Compound  Space group  Case  Method  Remark  Calculated band gap [eV]  measured
chalcopyrite GaAgSe₂  I4̄2d, no. 122  [100] axis strained uniaxially by +0.8%  PBE0@PBE  -  1.9  unstrained GaAgSe2 (I-42d): band gap = 1.8 eV (powder, optical band gap)
trigonal TiVHfO₆  P3m1, no. 156  P = 5 GPa  PBEsol+U  -  0.0  -
Ga4TeSeS2  P3m1  +1.5% biaxial strain in the (0001) plane, other dimensions held  rVV10  -  0.2  -
monoclinic ZrHfO₄  Pc, no. 7  -3% equibiaxial strain in (001)  PBE  -  4.1  -
trigonal ZrSn₂S₅Se  P3m1, no. 156  with the lattice vectors of Sn₂PtS₅Se  HSE06  -  1.2  -
monoclinic SnSi₇Ge₈  Cm, no. 8  +1.2% equibiaxial strain in (100)  GFN1-xTB (tight binding)  -  0.3  -
orthorhombic VOF₃  Pnc2, no. 30  -  SCAN  -  2.4  -
tetragonal Cu₃Co₃FeNb  P4̄m2, no. 115  [001] axis strained uniaxially by -1.2%  PBEsol  -  0.0  -
cubic Li₂S  Fm3̄m, no. 225  with the lattice vectors of Li₂Se  r²SCAN+D3(BJ)  -  3.9  -
marcasite-type FeSe2  Pnnm  -  LDA  doubtful  0.3  band gap = 0.9 eV
orthorhombic Al₆CuAg₂NiCo₂  Pmm2, no. 25  -  LDA  -  0.0  -
trigonal GaInP₂  P3m1, no. 156  -  HSE06@PBE  -  1.3  GaInP2 (phase not stated): band gap = 1.83 eV (p-type layer in tandem cell)
CuPdNiZn  F-43m  -  PW91  -  0.0  -
V₅B₂Si T2 phase  -  [110] axis strained uniaxially by -2%  r²SCAN  -  0.0  -
monoclinic Sb₄SeTe₅  Cm, no. 8  -  LDA  -  0.0  -
trigonal TiWS₂Se₂  P3m1, no. 156  P = 6 GPa  GFN1-xTB (tight binding)  -  0.0  -
Ga3Al2Sb5  R3m  -  PBE0  -  1.3  Al0.4Ga0.6Sb (alloy, F-43m): band gap = 1.16 eV (300 K, cast ingot, p-type 8.6e17 to 2.8e18 cm-3, optical)
tetragonal Ag₃Ni  P4/mmm, no. 123  -1.5% [110] uniaxial strain, lateral dimensions fixed  LAK  -  0.0  -
trigonal TiHf₂O₆  P3̄m1, no. 164  -  PBE0  -  4.2  -
MgZnSi2O6  R3  -3.6% uniaxial strain along [11-20]  HSE06  -  6.7  -
trigonal CdGe₂I₆  P3̄m1, no. 164  +1% equibiaxial strain in (0001)  PBE0@PBE  -  3.3  -
hexagonal ScN  P6₃/mmc, no. 194  +1.5% equibiaxial strain in (0001)  PBE0  -  2.2  unstrained ScN (Fm-3m): band gap = 0.9 eV
GeSi3  P21/m  at 1.5 GPa  HSE03  -  0.7  -
tetragonal Bi₂O₂Se  I4/mmm, no. 139  +1.5% [100]/[001] shear strain  revPBE  -  0.4  -